a search for the first reaction (r2SCAN), in part estimated by learned potentials predicts that potassium uranium nitride (KUN₂) [R-3m] has an energy liberated by reaction with solid H2O of 1.79 eV per molecule.

r²SCAN gives iron silicide (Fe₅Si₃) [P6₃/mcm] an E_form of -0.2 eV per atom. In experiments on it, the formation enthalpy is -245 kJ/mol (298 K).

spin-polarised G0W0 from HSE06 gives cadmium iron fluoride (CdFeF₄) [I4₁/a] (start: HSE06) a HSE06+G0W0 offset of the lowest empty d level above the conduction band minimum of 2.67 eV.

r²SCAN predicts that barium copper thorium oxide (Ba₂Cu₂ThO₆) [I4/mmm] has a magnetization M of 0.0 μ_B/atom.

r2SCAN+rVV10 predicts that uranium antimonide (U₅Sb₄) [P6₃/mcm] has a volume per atom of 27 Å3/atom.

vdW-DF3-opt2 gives Na3Cd2Cl7 [R-3m] a volume per atom of 26 Å3/atom.

r2SCAN+rVV10 gives CrO(SO₄) [P-1] (remark: the magnetic order is undecided) a max. atomic moment of 1.98 μB, a magnetisation μ0M of 0.30 T and an energetic preference for ferromagnetism over the lowest-lying alternative ordering of 0.0 meV per magnetic atom.

GGA-PBE gives monoclinic chromium(II) fluoride a max. atomic moment of 3.00 μB, a magnetisation μ0M of 0.00 T and an energetic preference for ferromagnetism over the lowest-lying alternative ordering of -5.7 meV per magnetic atom. In experiments on it, the ordered moment is 4 μB (distorted rutile, for Cr).

r²SCAN predicts that RbBaHgBi intermetallic [F-43m] has a theoretical density of 6.71 g/cc, an energy above the convex hull of competing phases of 8 meV per atom and an atomization energy per atom of 2.11 eV per atom.

r²SCAN predicts that Ni₂SbTe₂ [P6₃/mmc] has a volume per atom of 22 Å3/atom. When it is measured, the volume is 20.63 Å³/atom (diffraction).

r²SCAN predicts that BeB₂Te₄ [I-4] (without spin polarization) has a volume per atom of 23 Å3/atom.

GGA-PBE gives ScPt₂Al₄ intermetallic [P4/mmm] an energy above the convex hull of competing phases of 14 meV per atom.

an optimally tuned hybrid with spin-orbit coupling gives Pb₂O(SeO₄) [C2/m] a calculated bandgap of 4.1 eV.

r2SCAN+rVV10 predicts that TiMn₅Ga₃Sn intermetallic [R3m] has a volume per atom of 15 Å3/atom.

r²SCAN predicts that La3Ni2O6 [I4/mmm] has a theoretical density of 6.90 g/cc, an energy above the convex hull of competing phases of 53 meV per atom, an atomization energy per atom of 6.25 eV per atom and a N(EF) of 0.18 per eV per atom.

r²SCAN predicts that lead titanium molybdenum oxide (Pb₂TiMoO₇) [Ima2] has an E_form of -2.1 eV per atom.

r2SCAN+U gives cesium chromium fluoride (CsCrF₄) [Cmcm] a theoretical density of 3.79 g/cc and an energy above the convex hull of competing phases of 49 meV per atom.

r²SCAN predicts that lithium gold sulfide (Li₂Au₄S₃) [I-42m] has a theoretical density of 8.13 g/cc, an energy above the convex hull of competing phases of 8 meV per atom and an atomization energy per atom of 3.44 eV per atom.

r2SCAN+U predicts that cobalt manganese fluoride (CoMnF₆) [C2/c] has a volume per atom of 17 Å3/atom.

GGA-PBE predicts that holmium thulium oxide (HoTm₃O₆) [R3] has a volume per atom of 14 Å3/atom.

r2SCAN+rVV10 gives Al2SnO4 [Ama2] an E_form of -2.7 eV per atom.

r²SCAN predicts that ZrTeO₄F₂ [P1] has a G of 51 GPa and a Young's modulus of 104 GPa.

r2SCAN+rVV10 gives Tl2YAuTe3 [P-1] a magnetization M of 0.0 μ_B/atom.

r²SCAN gives BaSiH2 [Pnma] a magnetization M of 0.0 μ_B/atom.

HSE gives rhombohedral double perovskite Ba₂BiTaO₆ a calculated bandgap of 3.6 eV. When Ba2BiTaO6 (R-3) is measured, the band gap is 3.2 eV (film, 40 nm, optical absorption).

r2SCAN+U gives lithium iron gallium oxide (Li₂FeGaO₄) [P2/m] an incompressibility of 136 GPa.

r²SCAN predicts that potassium tetrafluoroargentate(II) (K₂AgF₄) [P2₁/c] has a volume per atom of 18 Å3/atom. In the lab, K2AgF4 (Cmce) shows a volume of 17.95 Å³/atom (200 K, diffraction).

r²SCAN predicts that Sr₂Ni₃Te₂O₁₂ [R3] (remark: the magnetic order is undecided) has a magnetization M of 0.0 μ_B/atom.

r2SCAN+rVV10 predicts that ferroelectric rubidium dihydrogen phosphate [Fdd2] has a calculated smallest valence-to-conduction band separation at the same k-point of 6.04 eV.

r2SCAN+rVV10 gives vanadium cobalt gallium antimonide (V₂Co₂GaSb) [I-42d] a theoretical density of 7.73 g/cc and an atomization energy per atom of 4.50 eV per atom.

HSE06+D3 predicts that gallium selenide (GaSe) [C2/m] has a calculated bandgap of 2.5 eV. Experiment gives GaSe (phase not stated) a band gap of 2.13 eV (single crystal, 10 K, from exciton series, V1-C1 transition, optical exciton spectra).

GGA-PBE predicts that YOs2 [Fd-3m] has a magnetization M of 0.0 μ_B/atom.